{"compound": "monoclinic Au3Sn4", "space_group": "C2/m", "method": "GGA-PBEsol", "density of electronic states g(E) within roughly 0.2 eV on either side of the Fermi level [states/eV per atom]": 0.379}
{"compound": "tetragonal CoAlGe", "space_group": "P42/mmc", "method": "r²SCAN", "density of electronic states g(E) within roughly 0.4 eV on either side of the Fermi level [states/eV per atom]": 0.616, "ΔE vs. P4/nmm order [meV per atom]": -43.69}
{"compound": "cubic UGe3", "space_group": "Pm-3m", "method": "GGA-PBEsol", "V/N [Å^3/atom]": 17.8, "experimental value": "volume = 18.60 Å³/atom (diffraction)"}
{"compound": "tetragonal MgZrRuRh", "space_group": "P-42m", "method": "BEEF-vdW", "remark": "doubtful: it includes the strain energy of another functional's geometry", "formation energy [eV atom⁻¹]": -0.57}